Calculated properties

At the r²SCAN level, GdPd2In [Fm-3m] (-1% biaxial strain in the (001) plane) shows an atomic volume of 19.5 Å^3/atom. In experiments on unstrained GdPd2In (Fm-3m), the volume is 19.27 Å³/atom (diffraction).